When TiZr₃O (Pm3̄m, cubic) is calculated with HSEsol+SOC, the volume is 17.4 Å³ per atom. We ran PET-MAD-S 1.6 (machine-learned potential) on PdV₂ (Fmmm, orthorhombic) (remark: doubtful: it relaxed to a cell whose proportions differ from the given one's by over 8%) and found that its lowest optical phonon at the zone centre (negative if imaginary) is 30.15 cm⁻¹. When MgSiO₃ post-perovskite is calculated with PET-OMAD-S (machine-learned potential), the shear modulus (Hill average) is 119.9 GPa, the Young's modulus (Hill average) is 302.2 GPa, the Poisson's ratio (Hill average) is 0.261, the longitudinal speed of sound in a polycrystal is 9.537 km/s, the transverse speed of sound in a polycrystal is 5.426 km/s and the elastic Debye temperature is 890.9 K. In experiments on MgSiO3 (Pnma), the shear modulus is 177 GPa (Brillouin scattering). In experiments on MgSiO3 (bridgmanite, Pnma), the longitudinal speed of sound is 10.94 km/s. In experiments on MgSiO3 (enstatite, Pbca), the Debye temperature is 719 K. In experiments on MgSiO3 (orthorhombic), the Poisson's ratio is 0.216 (single crystal, 298 K, Hill average from single-crystal elastic constants, Brillouin scattering). In experiments on MgSiO3 (perovskite, Pnma), the transverse speed of sound is 6.69 km/s (298 K). In experiments on MgSiO3 (phase not stated), the Young's modulus is 90 GPa (ceramic). We ran r²SCAN on Co2SnGe2 (P-3m1) and found that its calculated band gap is 0.00 eV. When InTiHf₃ (Imm2, orthorhombic) is calculated with MACE-MPA-0 (machine-learned potential), the formation energy is -0.06 eV per atom. When OsIr3 (Cmmm) is calculated with HSE06, the volume is 13.9 Å³ per atom. We ran HSE06 on Cd₃MgSeTe₃ (Amm2, orthorhombic) and found that its volume is 33.3 Å³ per atom. When SnSiC (Imm2) (on the lattice of GeSiC) is calculated with r2SCAN+D3(BJ), the density of states within about 0.2 eV of the Fermi level is 0.143 states/eV per atom. When Al₂GaBAs₄ (R3m, rhombohedral) is calculated with PBEsol, the elastic constant C33 is 179.6 GPa, the elastic constant C44 is 40.17 GPa, the Poisson's ratio (Hill average) is 0.258, the Vickers hardness (empirical estimate) is 6.870 GPa, the longitudinal speed of sound in a polycrystal is 5.629 km/s and the transverse speed of sound in a polycrystal is 3.215 km/s. We ran HSE06+D3(BJ) on ZnVBr₄ (C2/m, monoclinic) (remark: not the ground state) and found that its net magnetic moment is 0.50 μB per atom. When Al₂Ga₃LuP₆ (P3m1, trigonal) is calculated with rSCAN, the volume is 21.7 Å³ per atom. We ran PET-OMat-S+D3(BJ) (machine-learned potential) on HgCdSb₄S₈ (C2/m, monoclinic) and found that its formation energy is -0.39 eV per atom. When Cs3RbBr4 (Cmmm) is calculated with WC, the calculated smallest direct gap is 4.278 eV. When CdAs₂ (I4₁22, tetragonal) (-1.6% uniaxial strain along [110]) is calculated with PET-OMat-S (machine-learned potential), the volume is 26.4 Å³ per atom. We ran HSE06 on Sc2HfN3 (P-3m1) and found that its elastic constant C33 is 477.8 GPa, its elastic constant C44 is 181.7 GPa, its Poisson's ratio (Hill average) is 0.191, its longitudinal speed of sound in a polycrystal is 7.985 km/s, its transverse speed of sound in a polycrystal is 4.937 km/s and its elastic Debye temperature is 721.0 K. When TiNbSe4 (P2/m) is calculated with HSE06+D3(BJ) (remark: without LO-TO splitting), the highest zone-center phonon frequency is 342 cm⁻¹. We ran PBEsol on MoTa (Cmme, orthorhombic) and found that its volume is 16.4 Å³ per atom. When Ga5P3AsSb (R3m) is calculated with HSE06, the calculated band gap is 0.60 eV. When Ti3RePd2 (P4/mmm) (on the lattice of Ti3ReNi2) is calculated with HISS, the lowest optical phonon at the zone centre (negative if imaginary) is 107.8 cm⁻¹. We ran WC on Ru₂LaSb₂ (I4/mmm, tetragonal) (remark: without LO-TO splitting) and found that its highest zone-center phonon frequency is 252 cm⁻¹. We ran SevenNet-l3i5 (machine-learned potential) on AlRuW (P3₁12, trigonal) and found that its lowest optical phonon at the zone centre (negative if imaginary) is 52.83 cm⁻¹. When MgCaLi₂Br₄Cl₂ (P1, triclinic) (+1% uniaxial strain along [010]) is calculated with PET-MAD-S 1.6+D3(BJ) (machine-learned potential), the volume is 24.2 Å³ per atom. When ordered MgBr₀.₅I₁.₅ (Pm, monoclinic) is calculated with rVV10, the mean electron effective mass is 0.25 electron masses. When MoTiGeSi₃ (C2, monoclinic) is calculated with PET-OMat-S (machine-learned potential), the formation energy is -0.44 eV per atom. When HfSi (Fm3̄m, cubic) is calculated with r²SCAN, the elastic constant C44 is 27.63 GPa, the Poisson's ratio (Hill average) is 0.317, the longitudinal speed of sound in a polycrystal is 4.641 km/s, the transverse speed of sound in a polycrystal is 2.404 km/s and the elastic Debye temperature is 300.0 K. When Zn₅MgSe₂Te₄ (P3m1, trigonal) is calculated with r²SCAN, the formation energy is -0.73 eV per atom. When SmKSe₂ (R3̄m, rhombohedral) (at 0.5 GPa) is calculated with PBEsol, the volume is 29.1 Å³ per atom. We ran LAK on In₂Pd (Fm3̄m, cubic) and found that its volume is 23.8 Å³ per atom. We ran PBEsol on Al₂In₃P₃As₂ (R3m, rhombohedral) (at 1.5 GPa) and found that its volume is 23.8 Å³ per atom. We ran r²SCAN on Ag3AsSe4 (P-43m) (-1.6% biaxial strain in the (111) plane) and found that its lattice constant a is 5.913 Å, its density is 5.743 g/cm³, its mean distance to the nearest neighbour is 2.473 Å, its shortest distance from As to its first shell of neighbours is 2.387 Å, its longest distance from As to its first shell of neighbours is 2.393 Å and its strain normal to the (111) plane is 1.869 %. When ZnAuZr (I4mm, tetragonal) is calculated with MS-B86bl, the volume is 17.7 Å³ per atom. When YTeBr (Pmmn, orthorhombic) is calculated with LDA (remark: without LO-TO splitting), the highest zone-center phonon frequency is 201 cm⁻¹.